Simulation summary

CsTlNi2Cr3O12 (space group P213, #198) by r2SCAN+U -> volume 14.6 Å³ per atom
Li2Ag4Te3 (space group P3m1) by r2SCAN+D4 -> volume 23.9 Å³ per atom
Fe3Co2Ir3 (space group R-3m, #166) by r2SCAN -> volume 13.0 Å³ per atom
Cs3KSnO4 (space group P21/c, #14) by r2SCAN -> volume 24.4 Å³ per atom
ScZrH6 (space group Pm-3) by r2SCAN -> volume 7.0 Å³ per atom
titanium(IV) oxide-OI by r2SCANh -> volume 9.5 Å³ per atom; vs experiment: volume 10.72 Å³/atom (diffraction)
YSc2Ti3B12 (space group P6/mmm, #191) by r2SCAN -> volume 9.6 Å³ per atom
Bi3TiO7 (space group C2221, #20) by r2SCAN -> volume 14.0 Å³ per atom
Cs11BaYZr5As12 (space group P1, #1) by r2SCAN -> volume 40.2 Å³ per atom
Ba6ThO8 (space group Fm-3m, #225) by r2SCAN -> volume 22.1 Å³ per atom
CuAl4 (space group I4/m) by r2SCAN -> volume 14.9 Å³ per atom
RbTlCdS3 (space group Cc) by r2SCAN+rVV10 -> volume 28.6 Å³ per atom
Sc2TaMnC4 (space group P63/mmc, #194) by r2SCAN -> volume 11.1 Å³ per atom
Tb2Rh5P2 (space group P4/mmm, #123) by r2SCAN -> volume 16.1 Å³ per atom
Cs8Rb9O4 (space group P-3, #147) by r2SCAN+rVV10 -> volume 58.8 Å³ per atom
GdTa7O19 (space group P-6c2) by r2SCAN -> volume 12.4 Å³ per atom
PbCu2MoO6 (space group Pbca, #61) by r2SCAN+U -> volume 14.0 Å³ per atom
Cs2NaSbCl6 double perovskite by rev-vdW-DF2 -> volume 31.0 Å³ per atom
Y3Al5Si (space group P-62m) by PBEsol -> volume 20.3 Å³ per atom
Cd4SiAs4 (space group P-421c, #114) by r2SCAN+rVV10 -> volume 22.5 Å³ per atom
CsPrZnSeS2 (space group Cmcm, #63) by r2SCAN+rVV10 -> volume 30.3 Å³ per atom
Ba3Al2Sb4 (space group C2/c, #15) by HSE06 -> volume 36.3 Å³ per atom
MnCo2 (space group P-3m1, #164) by r2SCAN -> volume 11.9 Å³ per atom
NbSb3O7 (space group P-1, #2) by HSE06 -> volume 15.9 Å³ per atom